DFT results

crystal; space group; case; method; remark; result; measured
Li5Mn3Ti2O10; P-1; -; r2SCAN+U; -; bulk modulus B 121 GPa; -
CoRh2O4; Fd-3m; -; r2SCAN; -; formation energy -1.02 eV atom⁻¹; -
C2H7B7P2ICl; P21/c; (110) facet; r2SCAN; -; surface formation energy 0.03 J m-2; -
BaPd5Si2; Immm; (001) facet; r2SCAN; -; WF 2.57 eV; -
FeSbO4; I41md; -; HSE06; -; "largest site-resolved magnetic moment 4.04 μB; magnetic polarization J 0.00 T; min(E_non-FM) − EFM -94 meV per magnetic atom"; -
Th4P3S; R-3m; -; r2SCAN; -; average volume per atom 24.8 Å3/atom; -
Tc3Pd; P63/mmc; -; r2SCAN; -; "ρ 11.63 g cm⁻³; ΔE vs. competing phases -48 meV/atom; cohesion energy 5.80 eV atom⁻¹; density of states at the Fermi level 0.39 per eV per atom"; -
Mn5B3; I4/mcm; (114) facet; r2SCAN; -; surface formation energy 2.53 J m-2; -
Ho3ScO6; Ia-3; -; r2SCAN+rVV10; -; formation energy -3.95 eV atom⁻¹; -
KSrBr3; R-3; (10-14) surface; r2SCAN+rVV10; -; surface formation energy 0.24 J m-2; -
Ag3PSe4; Pmn21; -; r2SCAN; -; r2SCAN electronic dielectric constant 8.21; -
BiZrO4; P-1; -; r2SCAN; -; first-step weight loss due to O2 release 1.3 %; -
Ba3Ni7B2; R-3m; -; r2SCAN; -; "elastic shear modulus 27 GPa; Young's modulus 73 GPa"; -
Mn2Pt5Ga; Pbam; -; r2SCAN; -; formation energy -0.66 eV atom⁻¹; -
Ba3Br4Cl2; P1; -; r2SCAN; -; bulk modulus B 31 GPa; -
Mn12Ge4N3; P4/m; -; r2SCAN; the magnetic order is undecided; net spin moment 0.00 μ_B/atom; -
Na3BN2; P21/c; -; the RPA on formation and cohesion (on r2SCAN's orbitals); -; "RPA cohesive energy 3.65 eV atom⁻¹; ΔEf^RPA -0.63 eV atom⁻¹"; -
CaGaAs; Pnma; (210) surface; r2SCAN; -; WF 3.56 eV; -
ThMoTe2O9; C2/c; -; r2SCAN; -; "elastic shear modulus 26 GPa; Young's modulus 67 GPa"; -
BaSn3S4; Pm; (110) facet; r2SCAN+rVV10; perhaps lowered by a distortion; surface formation energy 0.44 J m-2; -
Fe6Ti4O15; P-1; -; r2SCAN+U; -; "ρ 4.85 g cm⁻³; ΔE vs. competing phases 13 meV/atom"; -
CaMgSi; Pnma; -; the RPA on a reaction (on r2SCAN's orbitals); -; energy to release solid magnesium in the random phase approximation 0.40 eV per Mg atom; -
CaZnOS; P63mc; (11-20) facet; r2SCAN; -; surface formation energy 0.83 J m-2; -
Rh2MnAl; Fm-3m; -; r2SCAN; -; computed band gap 0.00 eV; -
AgMgGaSe3; Cc; -; r2SCAN; -; bulk modulus B 53 GPa; -
half-Heusler VRuSb; F-43m; start: r²SCAN; GW (G₀W₀@r2SCAN); -; computed band gap 0.43 eV; -
MgNiGe; Pnma; (301) facet, NSP calculation; r2SCAN; -; surface formation energy 1.26 J m-2; -
Ti2CoNi; Fm-3m; -; r2SCAN; -; average volume per atom 13.4 Å3/atom; -
Fe2GaSi; P4/mmm; -; r2SCAN; the magnetic order is undecided; "largest site-resolved magnetic moment 0.15 μB; magnetic polarization J 0.07 T; magnitude of the spin polarisation P at the Fermi energy 58 %; min(E_non-FM) − EFM 2 meV per magnetic atom"; -
CoP3; Im-3; compare: elements; LDA; -; "volume in the local-density approximation 13.68 Å3/atom; LDA formation energy -0.666 eV atom⁻¹"; volume = 14.33 Å³/atom (diffraction), formation enthalpy = -65 kcal/mol (298 K)
Mn2RuAl3; Pmma; (131) surface; r2SCAN; -; WF 4.59 eV; -
Cu9Fe9S16; P-42m; -; PBEsol+DMFT at 600 K with a fixed double counting, paramagnetic; -; "paramagnetic DMFT band gap 0.0 eV; largest DMFT instantaneous local moment m_inst along the spin quantisation axis 3.14 μB; largest long-lived local moment along one axis in paramagnetic DMFT 2.97 μB"; -